Crystal & Space group & Case & Method & Remark & Result & experiment \\
\hline
tetragonal B$_5$N$_4$As & No. 82 & - & hybrid DFT (HSE06) & - & calculated band gap 4.2 eV & - \\
chalcopyrite LiGaSe$_2$ & - & - & rSCAN & - & energy of formation -1.1 eV per atom & - \\
hexagonal LaRhP & No. 194 & - & DFT-PBEsol & without LO-TO splitting & top optical phonon 329 cm⁻¹ & - \\
rhombohedral Sn$_2$Bi$_2$STe$_4$ & No. 160 & - & rVV10 & without LO-TO splitting & top optical phonon 184 cm⁻¹ & - \\
hexagonal WTaRu$_6$ & No. 187 & - & DFT (r2SCAN) & - & density 14.12 g/cm³; mean distance to the nearest neighbour 2.693 Å; lattice constant a 5.508 Å; lattice constant c 4.349 Å; mean distance from the Ta site to its 12 nearest neighbours 2.727 Å & - \\
tetragonal MgAg$_2$TiS$_4$ & No. 121 & - & DFT (r2SCAN) & - & density 3.805 g/cm³; mean distance to the nearest neighbour 2.369 Å; lattice constant a 5.622 Å; lattice constant c 11.49 Å; mean distance from the Ti site to its 4 nearest neighbours 2.281 Å & - \\
2H-Si & - & (0001) plane strained biaxially by +0.75% & PET-OMat-S (machine-learned potential) & without LO-TO splitting & top optical phonon 499 cm⁻¹ & unstrained Si (4-layer polytype, P63/mmc): highest zone-centre phonon 516 cm⁻¹ (powder, Raman at room temperature) \\
tetragonal YAg$_2$In$_4$ & No. 123 & - & hybrid DFT (HSE06) & - & energy of formation -0.3 eV per atom & - \\
tetragonal CsNaHgSe$_2$ & No. 119 & same cell size and shape as CsNaHgTe$_2$ & vdW-DF-C09 & without LO-TO splitting & top optical phonon 208 cm⁻¹ & - \\
hexagonal Ti$_4$AuC$_2$Sb & No. 187 & - & vdW-DF2 & - & calculated band gap 0.0 eV & - \\
In3RhGa2 & Immm & - & MACE-MPA-0 (machine-learned potential) & - & volume 21 Å³ per atom & - \\
rhombohedral In$_2$Au$_3$Sb$_5$ & No. 160 & - & HISS & - & density of states within about 0.2 eV of the Fermi level 0.458 states/eV per atom & - \\
tetragonal BaPt$_2$Zn$_2$ & No. 139 & - & DFT-PBEsol & - & volume 20 Å³ per atom & - \\
monoclinic CaCu$_2$Sn$_2$ & No. 12 & - & SG4 & - & energy of formation -0.4 eV per atom & - \\
cubic Sr$_2$LuPO$_6$ & No. 225 & - & DFT-PBEsol & - & energy of formation -2.9 eV per atom & - \\
Zn2AlPN4 & I-4 & - & PET-OMAD-S (machine-learned potential) & - & energy of formation -0.8 eV per atom & - \\
monoclinic CaPb$_2$SnTe$_4$ & No. 10 & ε = +2.4% along [001], all other strain components zero & hybrid DFT (HSE06) & - & mean distance to the nearest neighbour 3.223 Å; shortest distance from Pb to its first shell of neighbours 3.274 Å; longest distance from Pb to its first shell of neighbours 3.319 Å & - \\
orthorhombic Al$_2$NP & No. 31 & +3% biaxial strain parallel to (001), zero out-of-plane strain & GW (G0W0@r²SCAN) & - & calculated smallest direct gap 1.369 eV & - \\
cubic RuNi$_7$ & No. 225 & - & SevenNet-0 (machine-learned potential) & without LO-TO splitting & top optical phonon 300 cm⁻¹ & - \\
orthorhombic BAl$_3$P$_2$As$_2$ & No. 25 & - & SCAN+rVV10 & - & energy of formation -0.4 eV per atom & - \\
rhombohedral Ca$_2$Pd$_3$Cu & No. 166 & same cell size and shape as Ca$_2$Pd$_3$Ag & DFT (r2SCAN) & - & resistivity from phonons at 300 K (in the basal plane) 13.42 μΩ cm; resistivity from phonons at 300 K (along c) 9.493 μΩ cm; electron-phonon coupling constant λ 0.172; electrons' mean free path at 300 K 15.04 nm & - \\
tetragonal MgZnO$_2$ & No. 123 & - & DFT (r2SCAN) & - & highest zone-centre vibration of the computed cell 565.6 cm⁻¹ & - \\
monoclinic Cd$_5$ZnTe$_3$SSe$_2$ & No. 8 & - & Stillinger-Weber (force field) & - & shear modulus (Hill average) 25.89 GPa; Young's modulus (Hill average) 66.45 GPa; highest zone-centre vibration of the computed cell 395.3 cm⁻¹; energy of mixing from Cd5ZnS4Se2 and Cd5ZnTe4Se2 in the Cm structure 12.14 meV/atom; Poisson's ratio (Hill average) 0.283; longitudinal speed of sound in a polycrystal 3.883 km/s & - \\
YNbO4 & P2/c & -1.2% uniaxial strain along [100] & HISS & without LO-TO splitting & top optical phonon 854 cm⁻¹ & unstrained YNbO4 (M fergusonite (monoclinic), C2/c): highest zone-centre phonon 832 cm⁻¹ (Raman-active modes only, Raman spectroscopy) \\